Lattice constant c, by material and method

### K3NbO8 (I-42m)
| source | value | notes |
|---|---|---|
| PBE | 8.067 Å | calculated |
| PBEsol | 7.768 Å | calculated |
| r²SCAN | 7.752 Å | calculated |
| measured | 7.872 Å | powder X-ray diffraction |
| measured | 7.88 Å | K3CrO8 type |

### CeCoSiH (P4/nmm)
| source | value | notes |
|---|---|---|
| r²SCAN | 7.551 Å | calculated |
| measured | 7.861 Å | - |

### Zr6FeSn2 (P-62m)
| source | value | notes |
|---|---|---|
| r²SCAN | 3.464 Å | calculated |
| measured | 3.465 Å | polycrystal, powder X-ray diffraction |

### MAX-phase Cr2AlC
| source | value | notes |
|---|---|---|
| LDA | 12.48 Å | calculated |
| PBE0 | 12.97 Å | calculated |
| PBEsol | 12.6 Å | calculated |
| LAK | 13.33 Å | calculated |
| PBE | 12.69 Å | calculated |
| HSE06 | 13.03 Å | calculated |
| r²SCAN | 12.63 Å | calculated |
| revPBE | 12.79 Å | calculated |
| measured | 12.82 Å | H phase |
| measured | 12.8 Å | - |

### Ti5Al2C3 MAX phase
| source | value | notes |
|---|---|---|
| PBE | 48.57 Å | calculated |
| r²SCAN | 48.49 Å | calculated |
| LDA | 47.73 Å | calculated |
| PBEsol | 48.21 Å | calculated |
| measured | 48.23 Å | powder, X-ray diffraction |

### chalcopyrite CuAlSe2
| source | value | notes |
|---|---|---|
| vdW-DF-cx | 11.05 Å | calculated |
| OFR2 | 11 Å | calculated |
| BEEF-vdW | 11.19 Å | calculated |
| r²SCAN | 11.04 Å | calculated |
| PBEsol | 11.04 Å | calculated |
| HSE06 | 11.04 Å | calculated |
| LDA | 10.94 Å | calculated |
| r2SCAN+D3 | 11 Å | calculated |
| measured | 10.92 Å | chalcopyrite, 298 K |

### ZnInGaS4 (I-4)
| source | value | notes |
|---|---|---|
| HSE06 | 11.1 Å | calculated |
| r²SCAN | 10.8 Å | calculated |
| measured | 10.5 Å | defect chalcopyrite |

### 2H-TaS2 (P63/mmc)
| source | value | notes |
|---|---|---|
| r2SCAN+D3(BJ) | 12.1 Å | calculated |
| PBE+D3(BJ) | 11.74 Å | calculated |
| rVV10 | 12.15 Å | calculated |
| measured | 12.1 Å | 2H(a) |

### hexagonal YGaO3 (P63cm)
| source | value | notes |
|---|---|---|
| HSE06 | 11.6 Å | calculated |
| PBEsol | 11.6 Å | calculated |
| r²SCAN | 11.62 Å | calculated |
| measured | 11.615 Å | - |

### delafossite SmCuO2
| source | value | notes |
|---|---|---|
| PBEsol | 16.81 Å | calculated |
| measured | 17.078 Å | powder XRD |
| measured | 17.08 Å | diffraction |

### DyCo3B2 (P6/mmm)
| source | value | notes |
|---|---|---|
| PBEsol | 2.968 Å | calculated |
| measured | 3.015 Å | diffraction |

### Ba4OBr6 (P63mc)
| source | value | notes |
|---|---|---|
| PBE | 8.077 Å | calculated |
| HSE06 | 8.01 Å | calculated |
| measured | 7.859 Å | single crystal, 173 K, single-crystal X-ray diffraction |